Within DFT-PBEsol, Pb2SSe (R-3m) is found to have a volume of 27.0 Å³ per atom.

Within DFT-PBE, aluminum gallium arsenide (Al4Ga3As7) (#160) is found to have a calculated band gap of 0.77 eV.

Within rigid-ion Morse (force field), LiNbO3-type MgTiO3 (R3c) is found to have an isotropic shear modulus μ (Hill approximation) of 103.8 GPa, an isotropic Young's modulus in the Voigt–Reuss–Hill (VRH) scheme of 264.4 GPa, a stiffness matrix element C11 of 344.9 GPa, a stiffness matrix element C12 of 127.1 GPa, a stiffness matrix element C13 of 119.4 GPa and a stiffness matrix element C33 of 333.3 GPa.

Sm2FeB4 (Ibam) was studied in DFT-PBE, where its unit cell dimension a equals 7.903 Å, its cell length b equals 10.82 Å and its unit cell dimension c equals 5.216 Å.

Within hybrid DFT (HSE06), HgCdSe2 (P3m1) (at 2 GPa) is found to have a calculated band gap of 0.27 eV.

Within EAM (force field), the Ti-W compound TiW2 (#65) (+0.75% biaxial strain in the (001) plane) is found to have a volume of 16.6 Å³ per atom.

TlScF4 (P4/mmm) (+3% uniaxial strain along [001]) was studied in DFT-PBEsol, where its unit cell dimension a equals 3.985 Å, its unit cell dimension c equals 6.833 Å, its theoretical density equals 4.977 g/cc, its average distance from each atom to its closest neighbor equals 2.188 Å, its shortest center-to-vertex distance in the Sc coordination polyhedron equals 1.993 Å and its d_max from Sc to its first coordination shell equals 1.999 Å.

Within DFT (LDA), the Ti-Ta-Nb-Al compound TiTa2NbAl12 (#47) is found to have a calculated band gap of 0.00 eV.

Within DFT-PBEsol, Ga6Al2NAs7 (P3m1) is found to have a formation energy of -0.27 eV atom⁻¹.

Within r²SCAN+D3(BJ), ordered Ge0.5Si0.5O2 (#65) is found to have a volume of 8.5 Å³ per atom.

Within PW91, iron cobalt boride (Fe3CoB4) (#6) is found to have an electronic density of states near the Fermi level (within about 0.2 eV) of 0.692 states/eV per atom, a spin polarization near EF of -73.65 % and a highest spin moment of any atom of 1.225 μB.

Within DFT-PBE, Cu3CoN (R3m) is found to have a formation energy of 0.47 eV atom⁻¹.

Within DFT-PBE, a sheet of zinc oxide (ZnO) is found to have an electron affinity (EA) of 3.61 eV.

Within DFT-PBE, Pd6GeSi2 (#189) (+2% biaxial strain in the (0001) plane) is found to have an electronic density of states near the Fermi level (within about 0.2 eV) of 0.210 states/eV per atom.

Sr3GeS (#156) (on the lattice of Sr3GeSe) was studied in DFT-PBEsol, where its me* equals 0.19 m0.

Within PW91, GeSb2Te4 (#119) is found to have a volume of 32.5 Å³ per atom.

Within PET-OMat-S (machine-learned potential), Ag2PbGeTe4 (#40) (-2.4% biaxial strain in the (001) plane, other dimensions held) is found to have a strain-induced change in total energy of 6.503 meV/atom and an average in-plane stress (tensile positive) of -1.372 GPa.

Within DFT-PBEsol, ordered Ge0.75Si0.25 (#156) is found to have a unit cell dimension a of 3.960 Å, a unit cell dimension c of 13.05 Å, a theoretical density of 4.609 g/cc, an average distance from each atom to its closest neighbor of 2.425 Å, a shortest center-to-vertex distance in the Ge coordination polyhedron of 2.416 Å and a d_max from Ge to its first coordination shell of 2.470 Å.

SnSi5 (Imm2) (at 0.5 GPa) was studied in optB86b-vdW (remark: doubtful), where its me* equals 0.27 m0.

LaHO2 (#11) was studied in PET-MAD-S 1.6 (machine-learned potential), where its volume equals 13.4 Å³ per atom.

ordered Ta0.75Nb0.25P (#156) was studied in DFT (r2SCAN) (remark: doubtful), where its electronic density of states near the Fermi level (within about 0.2 eV) equals 0.413 states/eV per atom.

Ge2Sc2O5 (#164) was studied in DFT (LDA) (remark: doubtful), where its hole effective mass (harmonic mean over directions) equals 1.744 m0.

Within DFT-PBEsol, ordered Sc0.5Al0.5N (#12) (+3% biaxial strain in the (001) plane) is found to have a unit cell dimension a of 10.34 Å, a cell length b of 3.115 Å, a unit cell dimension c of 5.193 Å, a theoretical density of 4.043 g/cc, an average distance from each atom to its closest neighbor of 2.080 Å and a shortest center-to-vertex distance in the Sc coordination polyhedron of 2.105 Å.

Within DFT-PBEsol, rutile TiO2 (-3% biaxial strain in the (001) plane, other dimensions held) is found to have a lowest zone-center optical phonon frequency (negative if imaginary) of 58.21 1/cm, an average high-frequency dielectric constant of 7.955 and a polarization-averaged long-wavelength refractive index of 2.821. In experiments on unstrained TiO2 (rutile, P42/mnm), the electronic permittivity is 7.37 (weighted mean over directions) and the refractive index is 2.7 (visible).

strontium hafnium titanium oxide (Sr3HfTi2O9) (#123) (-1% biaxial strain in the (100) plane) was studied in SevenNet-0 (machine-learned potential), where its strain-induced change in total energy equals 2.911 meV/atom and its average in-plane stress (tensile positive) equals -3.678 GPa.

GeSi2O6 (#5) (+2% biaxial strain in the (001) plane) was studied in rigid-ion Morse (force field), where its volume equals 14.3 Å³ per atom.

sulvanite-type Cu3TaS4 (P-43m) was studied in DFT-PBEsol, where its volume equals 20.1 Å³ per atom.

Within non-SCC DFTB (tight binding), low cristobalite (SiO2) (at 3 GPa) is found to have a lowest zone-center optical phonon frequency (negative if imaginary) of 70.13 1/cm.

indium vanadium telluride (InVTe4) (#187) (spins alternating (0001) planes) was studied in PBE+D3(BJ), where its volume equals 26.4 Å³ per atom.

Within DFT-PBEsol, ordered TlGeCl1.5Br1.5 (#115) (at 1.5 GPa) is found to have a unit cell dimension a of 5.180 Å, a unit cell dimension c of 10.36 Å, a theoretical density of 5.374 g/cc, an average distance from each atom to its closest neighbor of 2.780 Å, a shortest center-to-vertex distance in the Cl coordination polyhedron of 2.503 Å and a d_max from Cl to its first coordination shell of 2.590 Å.

Within DFT-PBE, strontium manganese iron oxide (Sr2MnFeO6) (#123) is found to have a magnetic moment per atom of 0.66 Bohr magnetons per atom.

Within PET-OMAD-S (machine-learned potential), HgIn (R-3m) (-1.5% biaxial strain in the (0001) plane) is found to have a volume of 24.2 Å³ per atom. As measured, unstrained HgIn (R-3m) has a volume of 24.25 Å³/atom (diffraction).